Calculated properties

crystal & space group & system & experimental value & method & remark & result \\
\hline
Li$_{2}$NbH$_{7}$ & I4/mmm, #139 & - & - & DFT (r2SCAN) & - & cell volume per atom 8.6 A^3/atom \\
CsBaMg3P3 & P4/nmm & - & - & LAK & - & mass density 3.45 g/cm³; energy relative to the most stable decomposition products 35 meV atom⁻¹ \\
Zn$_{2}$In$_{2}$S$_{5}$ & P6$_{3}$mc, #186 & - & Zn2In2S5 (R3m): volume = 22.00 Å³/atom (diffraction) & r2SCAN+rVV10 & - & cell volume per atom 21.8 A^3/atom \\
LiNbO3-type LiReO$_{3}$ & - & - & - & DFT (r2SCAN) & - & largest local moment 0.65 μ_B; magnetization 0.00 T; energetic preference for ferromagnetism over the lowest-lying alternative ordering -38 meV per magnetic atom \\
NpB$_{4}$ & P4/mbm, #127 & - & - & DFT (r2SCAN) & - & mass density 9.03 g/cm³; energy relative to the most stable decomposition products -105 meV atom⁻¹; cohesive energy (E$_{coh}$) 6.42 eV/atom; DOS at E$_{F}$ 0.21 per eV per atom \\
TiCrNi3Si & R3m & - & - & DFT (r2SCAN) & - & net spin moment 0.00 μB per atom \\
BiO$_{2}$ & I4$_{1}$/amd, #141 & - & - & r2SCAN+D4 & - & mass density 8.10 g/cm³ \\
NiF3 & R-3 & - & - & r2SCAN+rVV10 & - & largest local moment 1.57 μ_B; magnetization 0.28 T; energetic preference for ferromagnetism over the lowest-lying alternative ordering 11 meV per magnetic atom \\
RbAgS & I4/mmm, #139 & - & - & hybrid DFT (HSE06) & - & calculated minimum direct energy gap 2.94 eV \\
Na$_{2}$NiTiO$_{4}$ & P2/c, #13 & - & - & r2SCAN+U & - & formation energy from the elements -2.31 eV/atom \\
YB$_{4}$ & P4/mbm, #127 & - & - & DFT (r2SCAN) & - & net spin moment 0.00 μB per atom \\
Na4SI2 & I4/mmm & - & - & HSEsol & - & calculated minimum direct energy gap 3.49 eV; mass density 2.88 g/cm³ \\
BaSe$_{11}$O$_{23}$ & Pm, #6 & - & - & r2SCAN+rVV10 & - & mass density 4.46 g/cm³; energy relative to the most stable decomposition products 34 meV atom⁻¹; cohesive energy (E$_{coh}$) 3.71 eV/atom \\
K$_{2}$Ba$_{2}$W$_{3}$O$_{12}$ & P1, #1 & - & - & DFT (PBEsol) & - & mass density 4.72 g/cm³ \\
CdPbPo$_{2}$ & R$\bar{3}$m, #166 & - & - & hybrid DFT (HSE06) & - & calculated E$_{gap}$ 0.00 eV \\
Ta$_{3}$Ir$_{3}$Ge$_{2}$C & P6$_{3}$/mcm, #193 & - & - & DFT (r2SCAN) & - & mass density 16.20 g/cm³; energy relative to the most stable decomposition products 323 meV atom⁻¹; cohesive energy (E$_{coh}$) 7.09 eV/atom; DOS at E$_{F}$ 0.55 per eV per atom \\
Li3BaCuSe3 & Pmm2 & - & - & r2SCAN+rVV10 & - & mass density 4.72 g/cm³; energy relative to the most stable decomposition products 28 meV atom⁻¹; cohesive energy (E$_{coh}$) 3.82 eV/atom \\
NbI$_{4}$F & I4/m, #87 & - & - & r2SCAN+rVV10 & - & net spin moment 0.00 μB per atom \\
Na$_{2}$CrCl$_{4}$ & P2$_{1}$/c, #14 & - & - & r2SCAN+U+rVV10 & - & mass density 2.59 g/cm³; energy relative to the most stable decomposition products 3 meV atom⁻¹ \\
3R-ZrCl$_{2}$ & - & - & - & DFT (r2SCAN) & - & net spin moment 0.00 μB per atom \\
MnRhBi$_{2}$ & P$\bar{3}$m1, #164 & - & - & r2SCAN+rVV10 & the magnetic order is undecided & largest local moment 4.10 μ_B; magnetization 0.00 T; magnitude of the spin polarisation P at the Fermi energy 0.0 %; energetic preference for ferromagnetism over the lowest-lying alternative ordering -3.5 meV per magnetic atom \\
SrMgVN$_{3}$ & P2$_{1}$, #4 & - & - & DFT (r2SCAN) & - & cell volume per atom 14.3 A^3/atom \\
NaLi$_{2}$BeAlS$_{4}$ & Pc, #7 & - & - & r2SCANh & - & calculated minimum direct energy gap 3.99 eV; mass density 2.06 g/cm³; energy relative to the most stable decomposition products 141 meV atom⁻¹ \\
TbOs$_{2}$SiB & I4mm, #107 & - & - & DFT (PBE) & - & mass density 12.60 g/cm³; energy relative to the most stable decomposition products 84 meV atom⁻¹; DOS at E$_{F}$ 0.67 per eV per atom \\
Hf$_{4}$TaNb$_{3}$O$_{18}$ & P1, #1 & non-spin-polarized & - & r2SCAN+rVV10 & - & cell volume per atom 10.2 A^3/atom \\
ScAl & Cmcm & - & - & DFT (r2SCAN) & - & shear modulus μ 45 GPa; Young's modulus 113 GPa \\
SrPt$_{2}$AuGa$_{2}$ & Cmmm, #65 & - & - & DFT (r2SCAN) & - & formation energy from the elements -0.78 eV/atom \\
RbKGe$_{2}$Cl$_{6}$ & P2$_{1}$, #4 & - & - & hybrid DFT (HSE06) & - & calculated minimum direct energy gap 4.84 eV \\
Ba$_{2}$YbRuO$_{6}$ & Fm$\bar{3}$m, #225 & - & - & DFT (r2SCAN) & - & net spin moment 0.00 μB per atom \\
Y2NiIr & Pmc21 & no spin & - & DFT (r2SCAN) & - & mass density 8.54 g/cm³; cohesive energy (E$_{coh}$) 5.65 eV/atom; DOS at E$_{F}$ 0.57 per eV per atom \\
melonite (NiTe$_{2}$) & - & - & formation enthalpy = -21 kcal/mol (298 K) & DFT (PBE) & - & formation energy from the elements -0.22 eV/atom \\
K2Cu2TiSe4 & P222 & - & - & DFT (r2SCAN) & the crystal is unstable & energy cost of selenium loss to the elemental solid 1.11 eV per Se atom \\